Relaxed structures from a DFT study of C on O's site in Ga2O3 (C2/m)

They can include metastable forms and reference structures, such as a clean host or a free molecule. Learned potentials proposed many of the starting structures, and made any amorphous part.

A periodic cell (CGa32O47, charge +6), relaxed in r2SCAN with forces of up to 0.21 eV/Å left:
80
Lattice="7.5168 1.5199 -5.6385 -6.1282 7.5993 -0.0024 4.7396 7.5993 5.6432" pbc="T T T"
Ga 5.306 5.993 -4.625
Ga 5.444 3.024 -4.525
O 7.323 2.955 -4.308
O 1.252 7.556 -4.191
Ga 2.237 6.018 -3.937
Ga 2.245 9.08 -3.92
O 4.927 1.464 -3.567
O 4.947 4.499 -3.45
O 4.957 7.559 -3.531
O 8.665 7.423 -2.365
O 2.612 3.157 -2.153
O 2.877 6.154 -2.176
O 2.818 11.993 -2.245
O 2.679 9.069 -2.134
Ga -0.794 6.057 -1.808
Ga 4.897 7.147 -1.806
Ga -0.729 9.052 -1.76
Ga 4.867 11.015 -1.822
Ga 5.435 4.443 -1.681
O 0.293 4.543 -1.569
O 6.387 6.037 -1.474
O 0.27 7.523 -1.509
Ga 8.964 8.993 -1.53
O 0.322 10.545 -1.51
O 6.243 12.176 -1.381
Ga 8.28 5.903 -1.276
Ga 2.329 1.594 -0.978
Ga 2.335 4.614 -0.952
Ga 2.103 7.578 -1.021
Ga 2.123 10.533 -0.997
O -2 5.975 -0.396
O -1.954 9.133 -0.381
O 10.433 9.113 -0.42
O 3.965 13.84 -0.404
O 4.198 4.623 -0.307
O 4.053 10.598 -0.261
O 4.153 7.646 -0.228
O 7.838 8.364 0.133
O 2.051 6.095 0.303
O -4.028 7.607 0.347
O 2.004 12.148 0.263
O 8.175 13.583 0.308
O 2.128 3.083 0.379
O 1.943 9.08 0.382
O 7.834 10.609 0.375
C 7.307 9.502 0.592
Ga 3.831 12.273 0.941
Ga -2.175 7.56 0.964
Ga 3.738 9.082 1.039
Ga -2.143 10.695 1.022
Ga 4.224 15.238 0.983
Ga 4.044 6.134 1.097
O -0.291 4.397 1.266
O 6.275 9.29 1.349
O -0.281 10.655 1.309
O 6.016 6.168 1.367
O -0.324 7.503 1.363
O 5.679 12.35 1.402
Ga 0.627 5.957 1.482
Ga 0.783 2.947 1.625
Ga 0.532 9.077 1.613
Ga 0.694 12.14 1.651
Ga 7.344 7.325 1.809
O -2.474 9.089 2.113
O 3.22 13.87 2.062
O 3.637 4.636 2.193
O 3.86 10.613 2.23
O 3.592 7.643 2.295
Ga 5.872 10.856 2.44
O 1.019 9.088 3.407
O 1.23 12.089 3.409
O 1.221 15.235 3.548
Ga 4.391 7.687 3.97
Ga -2.096 12.281 3.969
O 5.179 9.315 4.141
Ga 3.879 10.667 4.143
O -0.989 13.685 4.307
Ga 0.636 10.643 4.535
Ga 0.88 13.629 4.644
O 2.539 10.445 5.314

A periodic cell (CGa32O47, charge +6), relaxed in r2SCAN with forces of up to 0.47 eV/Å left:
80
Lattice="7.5168 1.5199 -5.6385 -6.1282 7.5993 -0.0024 4.7396 7.5993 5.6432" pbc="T T T"
O 3.451 6.04 -5.357
Ga 5.386 6.014 -4.731
Ga 5.428 3.064 -4.644
O 7.307 3.048 -4.258
O 1.165 7.626 -4.22
Ga 2.243 6.178 -3.954
Ga 2.175 9.136 -3.929
O 4.888 1.552 -3.567
O 4.986 7.562 -3.623
O 4.88 4.548 -3.524
O 2.658 3.114 -2.252
O 8.623 7.623 -2.233
O 2.96 11.92 -2.193
O 2.965 6.337 -2.138
O 2.698 9.157 -2.122
Ga 4.732 11.192 -1.98
Ga 4.871 7.072 -1.938
Ga 5.42 4.469 -1.761
Ga -0.776 9.102 -1.807
Ga -0.684 6.119 -1.728
O 0.285 10.587 -1.561
O 6.373 6.031 -1.479
O 0.296 7.636 -1.542
O 6.296 12.097 -1.454
O 0.452 4.711 -1.385
Ga 2.28 1.564 -1.08
Ga 2.322 4.636 -1.063
Ga 8.629 9.094 -1.056
Ga 8.307 6.133 -1.017
Ga 2.041 7.714 -0.957
Ga 2.015 10.562 -0.957
O -2.025 6.015 -0.474
O 4.141 4.664 -0.389
O -2.001 9.134 -0.433
O 10.379 9.144 -0.373
O 4.105 13.683 -0.353
O 4.64 8.076 -0.346
O 4.536 10.327 -0.266
C 5.051 9.202 0.121
O 8.151 10.601 0.145
O 2.124 3.077 0.327
O -4.064 7.644 0.328
O 8.174 7.652 0.263
O 2.128 12.103 0.273
O 2.192 6.239 0.359
O 1.892 9.145 0.365
Ga -2.216 7.508 0.846
Ga -2.163 10.744 0.87
Ga 4.02 15.221 1.037
O 5.922 9.205 1.074
Ga 3.955 6.053 1.238
O -0.314 7.464 1.156
O -0.293 10.743 1.161
Ga 3.994 12.273 1.154
O 5.86 6.114 1.333
O -0.206 4.486 1.376
O 5.91 12.269 1.461
Ga 0.734 6.044 1.599
Ga 6.945 7.561 1.635
Ga 7.026 10.816 1.62
Ga 0.742 12.176 1.602
Ga 0.825 3.004 1.658
Ga -0.094 9.1 1.85
Ga 2.723 9.174 1.994
O -2.127 9.052 2.101
O 3.546 4.528 2.246
O 3.476 13.75 2.179
O 3.631 7.616 2.324
O 3.59 10.762 2.301
O 1.189 9.076 3.227
O 1.14 12.093 3.374
O 1.184 15.241 3.389
Ga -2.019 12.233 4.022
Ga 4.287 7.658 4.076
Ga 4.206 10.776 4.07
O 5.163 9.233 4.192
O -0.988 13.69 4.263
Ga 0.881 13.649 4.511
Ga 0.748 10.66 4.577
O 2.752 10.604 5.22

A periodic cell (CGa32O47, charge +6), relaxed in HSE06 with forces of up to 0.24 eV/Å left:
80
Lattice="7.5168 1.5199 -5.6385 -6.1282 7.5993 -0.0024 4.7396 7.5993 5.6432" pbc="T T T"
O 3.499 6.069 -5.319
Ga 5.311 6.026 -4.589
Ga 5.38 3.089 -4.456
O 7.277 3.019 -4.226
O 1.283 7.607 -4.228
Ga 2.206 6.053 -3.994
Ga 2.206 9.155 -3.938
O 4.907 7.637 -3.611
O 5.034 1.491 -3.449
O 4.967 4.591 -3.35
O 2.612 3.071 -2.161
O 2.755 6.193 -2.206
O 2.609 12.026 -2.238
O 2.718 8.992 -2.141
Ga 4.175 7.499 -2.022
Ga -0.777 6.093 -1.836
Ga -0.726 9.148 -1.652
Ga 5.425 4.53 -1.611
Ga 5.393 10.684 -1.637
O 6.016 6.601 -1.491
O 0.235 7.587 -1.356
C 6.747 7.601 -1.364
O 6.426 8.828 -1.407
O 0.34 10.653 -1.379
O 0.312 4.681 -1.257
O 6.523 12.089 -1.331
O 8.034 7.452 -1.15
Ga 2.267 1.575 -0.97
Ga 2.282 4.573 -1.048
Ga 8.5 9.392 -0.95
Ga 2.217 10.561 -0.988
Ga 2.645 13.331 -1.012
Ga 1.998 7.65 -0.775
O 4.296 13.725 -0.367
O 4.137 4.633 -0.331
O -1.838 6.085 -0.319
O 10.213 8.943 -0.345
O -1.985 9.187 -0.308
O 4.133 10.633 -0.32
O 3.939 7.631 -0.212
O 1.988 6.065 0.331
O 2.129 12.146 0.345
O 2.098 3.102 0.384
O -4.022 7.656 0.374
O 2.005 9.17 0.436
O 8.253 10.62 0.425
Ga 0.229 6.001 0.785
Ga -2.18 7.694 1.041
Ga 3.96 6.059 1.061
Ga 3.966 9.168 1.084
Ga -2.156 10.69 1.104
Ga 4.067 12.105 1.123
Ga 4.223 15.226 1.116
O 5.933 6.075 1.215
O 5.917 9.151 1.249
O -0.255 10.716 1.425
O -0.298 7.593 1.457
O 5.929 12.161 1.47
Ga 0.748 3.037 1.628
O -0.343 4.511 1.572
Ga 0.635 9.152 1.697
Ga 6.902 10.611 1.722
Ga 0.797 12.212 1.682
O 3.577 13.726 2.058
Ga 6.139 7.601 2.153
O 3.599 4.609 2.259
O 4.01 7.605 2.299
O -2.492 9.14 2.255
O 3.658 10.657 2.269
O 1.24 9.143 3.428
O 1.285 12.232 3.445
O 1.198 15.237 3.497
Ga 4.121 10.678 4.048
Ga -1.852 12.159 3.955
Ga 4.132 7.613 4.159
O 5.099 9.152 4.321
O -0.958 13.708 4.281
Ga 0.924 10.724 4.562
Ga 0.918 13.722 4.674
O 2.761 10.602 5.335

A periodic cell (CGa32O47, charge +5, net moment 1 μB), relaxed in HSE06 with forces of up to 0.44 eV/Å left:
80
Lattice="7.5168 1.5199 -5.6385 -6.1282 7.5993 -0.0024 4.7396 7.5993 5.6432" pbc="T T T"
O 3.453 6.051 -5.355
Ga 5.419 6.101 -4.707
Ga 5.396 3.063 -4.592
O 7.264 3.061 -4.266
O 1.145 7.62 -4.165
Ga 2.224 6.156 -3.98
Ga 2.118 9.149 -3.983
O 4.925 7.611 -3.631
O 4.893 1.538 -3.51
O 4.952 4.601 -3.502
O 2.635 3.093 -2.224
O 8.909 7.541 -2.186
O 2.703 9.262 -2.154
O 2.684 12.046 -2.2
O 2.927 6.361 -2.149
Ga 4.085 10.674 -2.054
Ga 4.821 7.098 -1.965
Ga -0.826 9.109 -1.751
Ga 5.4 4.497 -1.729
Ga -0.726 6.106 -1.714
O 6.315 6.084 -1.491
O 0.233 7.648 -1.452
O 0.215 10.587 -1.469
O 0.464 4.73 -1.417
O 6.461 9.087 -1.184
Ga 2.244 1.552 -1.03
Ga 2.307 4.602 -1.009
Ga 8.188 6.125 -0.975
Ga 1.99 7.682 -1.008
Ga 8.522 9.15 -1.037
Ga 1.892 10.707 -0.767
O -1.873 3.096 -0.386
O 4.128 4.638 -0.357
O -2.038 6.066 -0.438
O -2.038 9.121 -0.37
O 10.322 9.165 -0.364
O 4.678 8.119 -0.349
O 4.048 13.662 -0.287
C 5.766 8.831 -0.209
O 3.997 10.69 -0.212
O 2.077 3.084 0.347
O 2.175 6.252 0.347
O -4.099 7.619 0.332
O 8.197 7.636 0.31
O 8.265 10.715 0.277
O 1.909 12.237 0.349
O 1.905 9.125 0.395
Ga -2.174 7.582 0.93
O 6.01 9.162 1.036
Ga -2.191 10.641 0.988
Ga 3.981 6.075 1.147
Ga 4.019 12.231 1.064
Ga 3.998 15.218 1.072
O 5.855 6.164 1.346
Ga 3.582 9.301 1.264
O -0.323 10.668 1.299
O -0.208 4.591 1.37
O -0.296 7.523 1.373
O 5.951 12.239 1.358
Ga 0.723 3.06 1.641
Ga 7.049 10.809 1.643
Ga 0.79 6.088 1.676
Ga 7.04 7.51 1.727
Ga 0.468 9.106 1.737
Ga 0.604 12.185 1.689
O 3.591 4.548 2.178
O 3.669 7.698 2.183
O -2.395 9.121 2.166
O 3.526 13.713 2.178
O 3.595 10.803 2.302
O 1.122 9.138 3.428
O 1.016 12.131 3.444
O 1.158 15.21 3.472
Ga -2.581 12.605 3.885
Ga 4.157 7.747 3.991
Ga 4.244 10.79 4.022
O 5.15 9.235 4.173
O -1.182 13.719 4.24
Ga 1.082 10.658 4.593
Ga 0.75 13.661 4.614

A periodic cell (CGa32O47, charge +6), relaxed in DD-RSH-CAM with forces of up to 0.21 eV/Å left:
80
Lattice="7.5168 1.5199 -5.6385 -6.1282 7.5993 -0.0024 4.7396 7.5993 5.6432" pbc="T T T"
O 3.505 6.066 -5.318
Ga 5.314 6.033 -4.607
Ga 5.392 3.092 -4.454
O 7.287 3.021 -4.214
O 1.305 7.609 -4.225
Ga 2.216 6.055 -3.993
Ga 2.213 9.158 -3.931
O 4.911 7.635 -3.621
O 5.087 1.491 -3.445
O 5.006 4.594 -3.358
O 2.569 3.072 -2.151
O 2.764 6.2 -2.211
O 2.56 12.042 -2.219
O 2.71 8.987 -2.133
Ga 4.185 7.484 -2.029
Ga -0.768 6.096 -1.831
Ga 5.421 4.518 -1.618
Ga -0.714 9.14 -1.642
Ga 5.393 10.694 -1.642
O 6.007 6.623 -1.497
C 6.744 7.607 -1.355
O 6.438 8.828 -1.401
O 0.335 10.649 -1.366
O 0.309 4.681 -1.265
O 0.242 7.58 -1.34
O 6.51 12.098 -1.332
O 8.015 7.443 -1.121
Ga 2.252 1.573 -0.961
Ga 2.276 4.569 -1.037
Ga 2.213 10.562 -0.979
Ga 2.632 13.329 -0.981
Ga 8.497 9.394 -0.927
Ga 2.01 7.655 -0.775
O 10.212 8.938 -0.356
O 4.289 13.725 -0.377
O 4.133 4.635 -0.347
O -1.86 6.086 -0.342
O -1.996 9.183 -0.322
O 4.128 10.634 -0.333
O 3.929 7.63 -0.219
O 1.991 6.061 0.315
O 2.103 3.099 0.4
O -4.018 7.66 0.383
O 2.009 9.169 0.443
O 2.14 12.145 0.369
O 8.262 10.606 0.451
Ga 0.241 6.007 0.772
Ga 3.976 6.054 1.042
Ga -2.184 7.687 1.033
Ga 3.971 9.175 1.07
Ga -2.149 10.681 1.096
Ga 4.082 12.106 1.127
Ga 4.253 15.23 1.11
O 5.931 6.072 1.22
O 5.909 9.157 1.259
O -0.298 7.594 1.42
O -0.249 10.706 1.41
O -0.341 4.509 1.516
O 5.945 12.163 1.457
Ga 0.746 3.041 1.638
Ga 0.632 9.146 1.699
Ga 6.896 10.612 1.726
Ga 0.783 12.205 1.678
Ga 6.111 7.603 2.15
O 3.634 13.729 2.058
O 3.644 4.608 2.242
O -2.462 9.137 2.249
O 4.041 7.607 2.294
O 3.694 10.659 2.266
O 1.184 9.14 3.443
O 1.233 12.231 3.445
O 1.141 15.239 3.51
Ga -1.861 12.165 3.954
Ga 4.121 10.679 4.051
Ga 4.135 7.614 4.156
O 5.082 9.155 4.34
O -0.975 13.708 4.298
Ga 0.909 10.729 4.566
Ga 0.9 13.722 4.674
O 2.747 10.6 5.32

A periodic cell (CGa32O47, charge +5, net moment 1 μB), relaxed in DD-RSH-CAM with forces of up to 0.28 eV/Å left:
80
Lattice="7.5168 1.5199 -5.6385 -6.1282 7.5993 -0.0024 4.7396 7.5993 5.6432" pbc="T T T"
O 3.49 6.066 -5.338
Ga 5.421 6.093 -4.722
Ga 5.394 3.061 -4.597
O 7.264 3.067 -4.273
O 1.173 7.641 -4.174
Ga 8.219 4.585 -3.989
Ga 2.255 6.198 -3.971
Ga 2.125 9.172 -3.978
O 5.009 7.614 -3.643
O 4.954 1.534 -3.52
O 4.979 4.598 -3.489
O 2.564 3.085 -2.221
O 8.633 7.632 -2.194
O 2.696 9.308 -2.152
O 2.648 12.038 -2.205
O 2.968 6.467 -2.149
Ga 4.848 7.115 -1.981
Ga 4.097 10.746 -2.049
Ga -0.817 9.101 -1.755
Ga 5.382 4.493 -1.701
Ga -0.703 6.098 -1.732
Ga 5.478 13.601 -1.595
O 6.277 6.074 -1.459
O 0.253 7.642 -1.463
O 0.447 4.697 -1.406
O 0.205 10.587 -1.446
O 6.445 9.147 -1.153
Ga 2.216 1.53 -1.037
Ga 8.25 6.17 -0.998
Ga 1.998 7.705 -0.998
Ga 8.487 9.162 -1.048
Ga 2.261 4.548 -0.943
Ga 1.896 10.732 -0.777
O -2.029 6.078 -0.469
O 4.079 4.613 -0.357
O 4.665 8.163 -0.383
O -2.057 9.133 -0.401
O 10.29 9.154 -0.379
O 4.071 13.705 -0.348
C 5.739 8.855 -0.213
O 3.959 10.723 -0.218
O -4.087 7.623 0.337
O 8.188 7.632 0.337
O 8.267 10.721 0.3
O 1.889 12.265 0.324
O 2.054 3.069 0.361
O 2.149 6.24 0.364
O 1.926 9.129 0.398
Ga -2.187 7.599 0.907
O 5.977 9.164 1.043
Ga -2.203 10.658 1.003
Ga 4.046 12.271 1.032
Ga 4.011 15.219 1.011
O -0.212 4.587 1.338
Ga 3.915 6.036 1.258
O -0.308 7.582 1.298
Ga 3.599 9.298 1.268
O -0.324 10.68 1.294
O 5.807 6.156 1.372
O 5.982 12.283 1.386
Ga 7.036 10.824 1.644
Ga 0.708 6.12 1.664
Ga 6.996 7.504 1.707
Ga 0.47 9.129 1.732
Ga 0.602 12.199 1.67
O -2.456 9.12 2.127
O 3.662 7.693 2.19
O 3.592 13.721 2.159
O 3.587 4.519 2.251
O 3.666 10.802 2.277
O 1.083 9.161 3.432
O 1.041 12.134 3.424
O 1.148 15.217 3.445
Ga 4.133 7.628 4
Ga 4.235 10.738 4.018
O 5.107 9.162 4.187
O -1.105 13.67 4.26
Ga 1.048 10.668 4.598
Ga 0.789 13.673 4.595
O 2.847 10.69 5.244

A periodic cell (CGa32O47, charge +5, net moment 1 μB), relaxed in HSE06 with forces of up to 0.22 eV/Å left:
80
Lattice="7.5168 1.5199 -5.6385 -6.1282 7.5993 -0.0024 4.7396 7.5993 5.6432" pbc="T T T"
O 3.473 6.062 -5.342
Ga 5.409 6.092 -4.713
Ga 5.381 3.062 -4.601
O 7.256 3.067 -4.264
O 1.161 7.639 -4.164
Ga 2.244 6.188 -3.964
Ga 2.125 9.17 -3.97
O 4.971 7.619 -3.632
O 4.908 1.537 -3.524
O 4.935 4.596 -3.483
O 2.585 3.091 -2.223
O 8.655 7.637 -2.207
O 2.721 9.297 -2.15
O 2.659 12.051 -2.202
O 2.958 6.426 -2.138
Ga 4.84 7.1 -1.968
Ga 4.136 10.751 -2.034
Ga -0.83 9.1 -1.763
Ga 5.391 4.49 -1.704
Ga -0.716 6.101 -1.737
Ga 5.511 13.575 -1.587
O 6.297 6.073 -1.467
O 0.25 7.644 -1.472
O 0.213 10.579 -1.456
O 0.447 4.703 -1.419
O 6.425 9.152 -1.174
Ga 8.481 9.159 -1.057
Ga 2.218 1.542 -1.042
Ga 2.271 4.571 -0.961
Ga 8.27 6.16 -1.03
Ga 1.998 7.7 -0.996
Ga 1.907 10.721 -0.786
O -2.029 6.079 -0.454
O 4.644 8.148 -0.369
O -2.052 9.142 -0.389
O 10.294 9.152 -0.371
O 4.088 13.698 -0.354
O 4.095 4.625 -0.344
C 5.724 8.859 -0.216
O 3.989 10.711 -0.208
O -4.093 7.635 0.336
O 8.184 7.631 0.315
O 8.246 10.712 0.28
O 1.917 12.26 0.324
O 2.052 3.082 0.355
O 2.153 6.243 0.362
O 1.924 9.127 0.395
Ga -2.182 7.604 0.919
Ga -2.195 10.67 1.003
Ga 4.019 12.269 1.035
Ga 4.004 15.223 1.005
O 5.964 9.168 1.054
O -0.224 4.587 1.339
Ga 3.918 6.031 1.266
O -0.305 7.577 1.292
Ga 3.597 9.293 1.289
O -0.315 10.696 1.299
O 5.813 6.163 1.365
O 5.962 12.277 1.376
Ga 0.705 3.067 1.649
Ga 7.03 10.821 1.643
Ga 0.715 6.116 1.656
Ga 7.01 7.512 1.706
Ga 0.47 9.132 1.725
Ga 0.628 12.21 1.669
O -2.409 9.127 2.147
O 3.641 7.682 2.201
O 3.548 13.729 2.157
O 3.565 4.513 2.268
O 3.625 10.81 2.289
O 1.11 9.16 3.419
O 1.078 12.147 3.423
O 1.183 15.228 3.445
Ga 4.132 7.62 4.006
Ga 4.227 10.741 4.025
O 5.109 9.161 4.167
O -1.091 13.663 4.256
Ga 1.031 10.668 4.586
Ga 0.797 13.683 4.599
O 2.84 10.683 5.256

A periodic cell (CGa32O47, charge +5, atomic moments summing to 0.6 μB), relaxed in r2SCAN with forces of up to 0.15 eV/Å left:
80
Lattice="7.5168 1.5199 -5.6385 -6.1282 7.5993 -0.0024 4.7396 7.5993 5.6432" pbc="T T T"
O 3.464 6.06 -5.344
Ga 5.4 6.092 -4.705
Ga 5.374 3.065 -4.609
O 7.25 3.07 -4.259
O 1.149 7.637 -4.157
Ga 2.236 6.178 -3.957
Ga 2.124 9.169 -3.965
O 4.942 7.625 -3.626
O 4.873 1.541 -3.532
O 4.908 4.599 -3.479
O 2.605 3.097 -2.215
O 8.683 7.638 -2.212
O 2.669 12.052 -2.194
O 2.948 6.399 -2.133
O 2.738 9.289 -2.146
Ga 4.836 7.089 -1.961
Ga 4.164 10.751 -2.025
Ga -0.843 9.099 -1.771
Ga 5.4 4.489 -1.703
Ga -0.724 6.103 -1.738
Ga 5.525 13.548 -1.587
O 6.317 6.076 -1.468
O 0.249 7.647 -1.478
O 0.222 10.571 -1.471
O 0.446 4.706 -1.425
O 6.42 9.144 -1.187
Ga 8.474 9.158 -1.06
Ga 2.216 1.551 -1.038
Ga 2.277 4.592 -0.974
Ga 8.284 6.154 -1.041
Ga 2.003 7.708 -0.998
Ga 1.915 10.718 -0.791
O -2.031 6.079 -0.442
O 4.626 8.135 -0.36
O -2.049 9.15 -0.38
O 10.296 9.154 -0.365
O 4.098 13.696 -0.356
O 4.11 4.637 -0.336
C 5.718 8.856 -0.215
O 4.003 10.702 -0.195
O 2.049 3.089 0.349
O -4.098 7.641 0.334
O 8.185 7.637 0.3
O 8.234 10.71 0.267
O 1.935 12.264 0.325
O 2.152 6.242 0.354
O 1.922 9.127 0.393
Ga -2.182 7.605 0.918
Ga -2.193 10.678 0.997
Ga 4.004 12.269 1.042
Ga 3.999 15.226 0.996
O 5.96 9.168 1.066
O -0.233 4.588 1.343
Ga 3.921 6.029 1.259
O -0.307 7.574 1.286
Ga 3.602 9.291 1.293
O -0.309 10.709 1.295
O 5.818 6.173 1.363
O 5.946 12.269 1.374
Ga 7.033 10.817 1.648
Ga 0.708 3.07 1.654
Ga 0.723 6.115 1.653
Ga 7.028 7.518 1.712
Ga 0.473 9.135 1.717
Ga 0.643 12.221 1.671
O -2.387 9.129 2.147
O 3.62 7.673 2.202
O 3.514 13.739 2.156
O 3.549 4.508 2.272
O 3.595 10.817 2.298
O 1.128 9.16 3.412
O 1.107 12.157 3.425
O 1.208 15.234 3.456
Ga 4.128 7.611 4.002
Ga 4.221 10.739 4.032
O 5.112 9.157 4.148
O -1.087 13.651 4.252
Ga 1.018 10.67 4.581
Ga 0.798 13.687 4.606
O 2.833 10.677 5.267
